Computed values

Q: What does HSE06@PBE give for ordered Ge0.125Si0.875 [Pmm2, #25] (under 4 GPa pressure)?
A: The calculated smallest direct gap is 1.143 eV.

Task: estimate the HSE06@PBE result for BN [Fmm2] (+1.5% biaxial strain in the (010) plane, other dimensions held).
Answer: calculated smallest direct gap 5.829 eV
Experiment gives BN (hexagonal (h-BN), P63/mmc) a smallest direct gap of 6.45 eV (film, doped, 300 K, photocurrent excitation spectroscopy).

Q: What does WC give for trigonal Cs3Sb2Br9 [P-3m1] (+1% uniaxial strain along [1-100])?
A: The calculated smallest direct gap is 1.963 eV.
When unstrained Cs3Sb2Br9 (trigonal, P-3m1) is measured, the optical gap is 2.3 eV.

Task: estimate the HSE06 hybrid DFT result for SiC [P-6m2, #187].
Answer: calculated smallest direct gap 2.733 eV
Experiment gives SiC (cubic, F-43m) a smallest direct gap of 6.0 eV (300 K).

Q: What does HSE06@PBE give for CdMgS2 [R3m] (+1.5% biaxial strain in the (0001) plane, other dimensions held)?
A: The calculated smallest direct gap is 2.680 eV.

Q: What does HSE06@PBE give for Ge2As2Te5 [P-3m1, #164] (under biaxial strain of +3% in the (0001) plane) (remark: doubtful: the step to a band edge, which was taken from another method's bands, may not hold here)?
A: The calculated smallest direct gap is 0.534 eV.

Q: What does B3LYP give for ScGaSi2O7 [C2, #5]?
A: The calculated smallest direct gap is 6.368 eV.

Task: estimate the GW (G0W0@PBEsol) result for B3 AlAs.
Answer: calculated smallest direct gap 2.673 eV
In experiments on it, the smallest direct gap is 3.03 eV (zincblende, 300 K, excitonic gap, high impurity content, photoluminescence).

Q: What does GW (G0W0@PBE) give for MgS2 [R-3m, #166]?
A: The calculated smallest direct gap is 2.506 eV.

Task: estimate the PBE+D3(BJ) result for Al3P2As [P3m1, #156] (under biaxial strain of -2.4% in the (0001) plane).
Answer: calculated smallest direct gap 2.376 eV

Task: estimate the HSE06 hybrid DFT result for ordered PbSnS1.5Se0.5 [R3m, #160].
Answer: calculated smallest direct gap 0.406 eV

Task: estimate the HSE06@PBE result for KLiTa2O6 [R3].
Answer: calculated smallest direct gap 4.515 eV

Q: What does DFT-LDA give for ordered GeS0.5Se0.5 [P21/m, #11] (under biaxial strain of +2.4% in the (001) plane)?
A: The calculated smallest direct gap is 0.856 eV.
When unstrained GeS0.5Se0.5 (alloy, Pnma) is measured, the smallest direct gap is 1.38 eV (polarised absorption and photoreflectance).

Task: estimate the DFT (PBE) result for rhombohedral KNbO3 [R3m, #160] (-0.5% uniaxial deformation along [11-20]).
Answer: calculated smallest direct gap 3.271 eV

Q: What does LAK give for MgCd2ZnO4 [Pm] (+1.2% biaxial strain in the (001) plane)?
A: The calculated smallest direct gap is 1.157 eV.

Task: estimate the GW (G0W0@PBE) result for LiSe [P63/mmc, #194] (remark: doubtful: the k-mesh, or the interpolation on it, may be too coarse).
Answer: calculated smallest direct gap 1.095 eV

Q: What does r2SCAN+D3(BJ) give for In4GaAlN6 [Cm, #8] (-1.2% uniaxial deformation along [100])?
A: The calculated smallest direct gap is 0.974 eV.

Task: estimate the rev-vdW-DF2 result for senarmontite (Sb2O3).
Answer: calculated smallest direct gap 3.183 eV
In the lab, Sb2O3 (Pccn) shows a band gap of 3.32 eV (powder, UV-Vis diffuse reflectance).

Task: estimate the DFT (PBE) result for Ag2TaSbO6 [R-3, #148] (+3.6% shear, axes [1-100] and [0001]).
Answer: calculated smallest direct gap 1.607 eV

Task: estimate the HSE06@PBE result for WGeO4 [P213, #198].
Answer: calculated smallest direct gap 4.923 eV

Task: estimate the DFT-LDA result for ZnPbO2 [P4mm, #99] (-0.8% uniaxial deformation along [110]).
Answer: calculated smallest direct gap 1.776 eV

Task: estimate the HSE06@PBE result for LaAgO2 [P63/mmc] (at 20 GPa).
Answer: calculated smallest direct gap 4.156 eV

Task: estimate the DFT (PBEsol) result for Pb2HfTiO6 [I4/m] (-0.75% biaxial strain in the (001) plane).
Answer: calculated smallest direct gap 2.274 eV

Q: What does DFT (PBE) give for Ba4SrZr5O15 [Cmmm] (+1.5% biaxial strain in the (001) plane)?
A: The calculated smallest direct gap is 3.252 eV.

Task: estimate the GW (G0W0@PBE) result for 1T-SnSe2 (-0.75% uniaxial deformation along [0001]).
Answer: calculated smallest direct gap 1.224 eV
Experimentally, unstrained SnSe2 (P-3m1) has a smallest direct gap of 1.62 eV (optical measurement).

Q: What does GW (G0W0@PBE) give for Zr2N2O [P21/m] (+3% biaxial strain in the (001) plane)?
A: The calculated smallest direct gap is 2.243 eV.

Task: estimate the LAK result for ilmenite-type MnSnO3.
Answer: calculated smallest direct gap 1.072 eV

Task: estimate the DFT (PBE) result for Al2TaNbO8 [Cm] (+2.4% biaxial strain in the (010) plane).
Answer: calculated smallest direct gap 3.856 eV

Task: estimate the HSE06@PBE result for Au2Na3Ag3Se4 [Cm, #8].
Answer: calculated smallest direct gap 1.361 eV

Q: What does DFT (PBEsol) give for ScNbO4 [P21/c, #14]?
A: The calculated smallest direct gap is 2.388 eV.
In experiments on ScNbO4 (P2/c), the optical gap is 4.8 eV (from a fit with excitons, not a Tauc plot, at room temperature, by diffuse reflectance, on a powder).

Q: What does PBE0 give for InAlAsSb [R3m]?
A: The calculated smallest direct gap is 1.298 eV.

Task: estimate the DFT (PBE) result for hexagonal La2O3 [P-3m1, #164] (under biaxial strain of -1.5% in the (0001) plane).
Answer: calculated smallest direct gap 3.941 eV
Experimentally, La2O3 (C-form, Ia-3) has an optical gap of 5.6 eV (film, onset of strong absorption, UV absorption edge).